{"formula": "orthorhombic TiPtSi", "sg": "Pnma, no. 62", "xc": "DFT-PBE", "V/N [Å³/atom]": 15.0}
{"formula": "orthorhombic WMoN₂", "sg": "Pmm2, no. 25", "case": "under uniaxial strain of -3.6% in the [001] direction", "xc": "DFT-PBEsol", "V/N [Å³/atom]": 9.8}
{"formula": "monoclinic MgZn₂O₃", "sg": "C2/m, no. 12", "case": "-1.5% (001) biaxial strain", "xc": "MACE-MPA-0 (machine-learned potential)", "V/N [Å³/atom]": 9.8}
{"formula": "orthorhombic TiNb₃O₈", "sg": "Immm, no. 71", "case": "at 4 gigapascals", "xc": "PET-OMat-S (machine-learned potential)", "V/N [Å³/atom]": 11.7}
{"formula": "trigonal Ce₂O₂S", "sg": "P-3m1, no. 164", "xc": "DFT-PBE", "V/N [Å³/atom]": 18.4}
{"formula": "cubic HfO2", "sg": "Fm-3m", "xc": "DFT (LDA)", "V/N [Å³/atom]": 10.4, "experiment": "volume 11.15 Å³/atom (diffraction)"}
{"formula": "AgNO2", "sg": "Imm2", "case": "+1.2% uniaxial strain along [100]", "xc": "r2SCAN+D3(BJ)", "V/N [Å³/atom]": 13.1, "experiment": "unstrained AgNO2 (Imm2): volume 14.10 Å³/atom (diffraction)"}
{"formula": "cubic La₂Sn₂O₇", "sg": "Fd-3m, no. 227", "case": "-3% (001) biaxial strain", "xc": "DFT-PBEsol", "V/N [Å³/atom]": 13.5}
{"formula": "orthorhombic CoAg₂Cu", "sg": "Pmm2, no. 25", "case": "at 6 gigapascals", "xc": "SevenNet-0 (machine-learned potential)", "V/N [Å³/atom]": 14.3}
{"formula": "monoclinic Ti₂Ni₂GeSi₃", "sg": "Pm, no. 6", "case": "+1% (001) biaxial strain", "xc": "PET-OMat-S (machine-learned potential)", "V/N [Å³/atom]": 14.2}
{"formula": "tetragonal LaFe₂P₂", "sg": "I4/mmm, no. 139", "xc": "DFT-r2SCAN", "V/N [Å³/atom]": 15.8}
{"formula": "rhombohedral Sn₂GeSi₅", "sg": "R3m, no. 160", "xc": "DFT-PBE", "V/N [Å³/atom]": 24.6}
{"formula": "trigonal Ge₅Si₃", "sg": "P3m1, no. 156", "case": "under uniaxial strain of -0.5% in the [11-20] direction", "xc": "DFT-PBE", "V/N [Å³/atom]": 22.4}
{"formula": "NaCl-type AgF", "xc": "CHGNet 0.3.0 (machine-learned potential)", "V/N [Å³/atom]": 16.2, "experiment": "volume 14.89 Å³/atom (diffraction)"}
{"formula": "fluorite-type SiO₂", "sg": "Fm-3m, no. 225", "xc": "DFT-PBE", "V/N [Å³/atom]": 8.1, "experiment": "SiO2 (P3121): volume 12.58 Å³/atom (diffraction)"}
{"formula": "In4Sb3N", "sg": "P-43m", "xc": "PET-OMat-S (machine-learned potential)", "V/N [Å³/atom]": 30.3}